compound & space group & case & theory & remark & result & lab value \\
\hline
C17H22B10 & P-1 & at 2 GPa & rVV10 & doubtful: the cell isn't fully relaxed & volume 8.1 Å³ per atom & C17H22B10 (P-1) at ambient pressure: volume 9.63 Å³/atom (293 K, diffraction) \\
K2BaIrO4 & I-4m2 & +1% biaxial strain in the (001) plane & HSE06 & - & volume 18.0 Å³ per atom & - \\
CaF2 & Fm-3m & - & mBJ & - & hole mass (harmonic mean over directions) 2.333 m_e & - \\
tetragonal AlWNb₂ & P4/mmm, No. 123 & - & PBEsol & - & lowest optical phonon at the zone centre (negative if imaginary) 151.8 cm⁻¹ & - \\
orthorhombic SmBaGe₂ & Cmcm, No. 63 & - & r2SCAN & - & formation energy -0.75 eV per atom & - \\
tetragonal Au₉MnTa₂ & P4/mmm, No. 123 & - & PBEsol & doubtful & magnetic moment 0.40 μB per atom & - \\
tetragonal USbS & P4/nmm, No. 129 & - & PBEsol & - & bulk modulus 90 GPa & - \\
tetragonal NiPt₆Ru & P4/mmm, No. 123 & - & optB88-vdW & - & magnetic moment 0.08 μB per atom & - \\